formula, space group, system, lab value, theory, result
NbSiAs, "P4/nmm, #129", pressure: 2 GPa, NbSiAs (P4/nmm) at ambient pressure: volume 16.04 Å³/atom (diffraction), DFT (PBEsol), volume 15.7 Å³ per atom
hexagonal close-packed elemental magnesium, -, -, "bulk modulus 35.3 GPa (hexagonal, single crystal, 300 K, derived from measured stiffnesses, Voigt and Reuss averages equal, single-crystal elastic constants)", DFT (PBEsol), bulk modulus 38 GPa
AuAg₂Sb, "P3m1, #156", -, -, r2SCAN meta-GGA, "resistivity times mean free path, ρλ (along c) 12.26 10⁻¹⁶ Ω m²"
NaTiSe₂, "R3̄m, #166", -, -, DFT (PBEsol), density of states within about 0.2 eV of the Fermi level 0.575 states/eV per atom; mean Fermi velocity 2.856 10⁵ m/s; spin polarisation near the Fermi level 22.72 %; largest spin moment on one atom 0.395 μB
orthorhombic SiS2, Ibam, +1.2% uniaxial strain along [100], unstrained SiS2 (Ibam): volume 24.96 Å³/atom (diffraction), MACE-MPA-0+D3(BJ) (machine-learned potential), volume 24.3 Å³ per atom
GaAlN₂, "P3m1, #156", -2.4% isotropic strain within the (0001) plane, -, DFT (PBEsol), bulk modulus 226 GPa
AuInSn, "P4/nmm, #129", -, -, SevenNet-0 (machine-learned potential), bulk modulus 48 GPa
B1 columbium carbide, -, -, -, DFT (PBE), density of states within about 0.4 eV of the Fermi level 0.357 states/eV per atom